r2SCAN+U predicts that Mg4Mo2O9 (C2/c) has a mean atomic volume of 10.7 Å3/atom.
r2SCAN+rVV10 predicts that Sb₂TeSe₂ (R3̄m, #166) has a mean atomic volume of 28.9 Å3/atom. Experimentally, Sb2TeSe2 (R3m) has a volume of 28.79 Å³/atom (diffraction).
DFT-r2SCAN gives NbCoP (Pnma, #62) a mean atomic volume of 12.7 Å3/atom.
DFT-r2SCAN gives thorium diarsenide (ThAs₂) (P2₁/m, #11) a mean atomic volume of 24.5 Å3/atom. Measurements on ThAs2 (P4/nmm) find a volume of 23.86 Å³/atom (diffraction).